{"compound": "BaSrBi", "space_group": "Imm2, no. 44", "method": "DFT (PBEsol)", "remark": "doubtful: it includes the strain energy of another functional's geometry", "energy of formation [eV per atom]": -0.77}
{"compound": "CoNiSi4", "space_group": "Fddd, no. 70", "system": "neutral oxygen interstitial defect, supercell size: 24 atoms", "method": "DFT (PBE)", "density of states within about 0.4 eV of the Fermi level [states/eV per atom]": 0.196}
{"compound": "Co2CSe", "space_group": "Pmn2_1, no. 31", "method": "MACE-MPA-0 (machine-learned potential)", "remark": "without LO-TO splitting", "top optical phonon [cm⁻¹]": 430}
{"compound": "MgMn3F8", "space_group": "Immm, no. 71", "method": "DFT-LDA", "largest spin moment on one atom [μB]": 4.824}
{"compound": "kesterite-type copper zinc tin sulphide", "method": "DFT (PBEsol)", "calculated gap between filled and empty levels [eV]": 0.146}
{"compound": "PbSnBr6", "space_group": "R3", "method": "PBE+D3(BJ)", "volume [Å³ per atom]": 34.0}
{"compound": "B2 nickel monoaluminide", "space_group": "Pm-3m, no. 221", "method": "DFT-LDA", "density of states within about 0.2 eV of the Fermi level [states/eV per atom]": 0.424, "mean Fermi velocity [10⁵ m/s]": 6.938}
{"compound": "bismuth oxytelluride", "space_group": "I4/mmm, no. 139", "system": "(101) face, t_film = 3.8 Å", "method": "DFT (PBEsol)", "mean distance to the nearest neighbour [Å]": 2.315, "distance between the film's outermost nuclei [Å]": 1.951, "shortest distance between two atoms [Å]": 2.120}
{"compound": "SrPbTi2O6", "space_group": "P4mm, no. 99", "system": "substitutional bismuth impurity at the titanium site (site 2 of 2), 25% Bi doping", "method": "WC", "remark": "doubtful", "net spin moment of the cell [μB]": 0.001, "largest spin moment on one atom [μB]": 0.000}
{"compound": "Li2LuIn", "space_group": "Fm-3m, no. 225", "system": "neutral indium-on-lithium antisite defect, 32-atom cell, μi = μi(pure element)", "method": "MACE-MPA-0 (machine-learned potential)", "defect formation energy [eV]": -0.05}
{"compound": "rock-salt cobalt monohydride", "method": "DFT (PBEsol)", "lattice constant a [Å]": 3.660, "density [g/cm³]": 8.119, "mean distance to the nearest neighbour [Å]": 1.830, "mean distance from Co to its 6 nearest neighbours [Å]": 1.830, "experiment": "a = 3.712 Å (powder, 95 K, neutron diffraction)"}
{"compound": "zinc-blende AlP", "space_group": "F-43m", "system": "neutral P vacancy, 54-atom cell, Al-rich", "method": "r2SCAN meta-GGA", "remark": "doubtful: it includes the strain energy of another functional's geometry", "defect formation energy [eV]": 3.25}
{"compound": "In2GaTe2Se", "space_group": "P3m1, no. 156", "system": "substitutional zinc impurity at the gallium site, substitution level 1/4", "method": "r2SCAN meta-GGA", "density of states within about 0.4 eV of the Fermi level [states/eV per atom]": 0.362}
{"compound": "InAlS3", "space_group": "R3c", "system": "Sn substituting for In, 1 in 6", "method": "DFT (PBE)", "substitution energy [eV]": 0.91}
{"compound": "SnSi3CGe3", "space_group": "Cm, no. 8", "system": "(010) face, t_film = 3.8 Å", "method": "DFT (PBEsol)", "remark": "doubtful: it includes the strain energy of another functional's geometry", "surface energy [J/m²]": 0.75}
{"compound": "NaAlSi", "space_group": "P4/nmm", "system": "(100) surface, 10.2 Å film", "method": "MACE-MPA-0 (machine-learned potential)", "surface energy [J/m²]": 0.68}
{"compound": "Cd3HgSeTe3", "space_group": "Cm, no. 8", "method": "DFT (PBE)", "energy of formation [eV per atom]": -0.40}
{"compound": "wurtzite magnesium monoxide", "method": "rigid-ion Morse (force field)", "volume [Å³ per atom]": 12.1, "experiment": "MgO (Fm-3m): volume = 9.35 Å³/atom (300 K, diffraction)"}
{"compound": "SnGeSSe", "space_group": "Pmc21", "method": "PET-OMat-S (machine-learned potential)", "remark": "without LO-TO splitting", "top optical phonon [cm⁻¹]": 285}
{"compound": "K2Li8TaNbO10", "space_group": "P1, no. 1", "method": "DFT-LDA", "remark": "doubtful", "mean distance from Ta to its 5 nearest neighbours [Å]": 1.946}
{"compound": "wurtzite cadmium monosulfide", "method": "DFT (PBE)", "calculated band gap [eV]": 1.20, "experiment": "band gap = 2.42 eV (wurtzite, at Γ)"}
{"compound": "BiSbI6", "space_group": "P312, no. 149", "method": "r2SCAN+D3(BJ)", "volume [Å³ per atom]": 42.8}
{"compound": "1T-chromium ditelluride", "system": "2D sheet, 1L", "method": "PW91", "work function [eV]": 5.22}
{"compound": "orthorhombic indium orthovanadate", "method": "DFT (PBEsol)", "volume [Å³ per atom]": 13.6, "experiment": "volume = 13.53 Å³/atom (diffraction)"}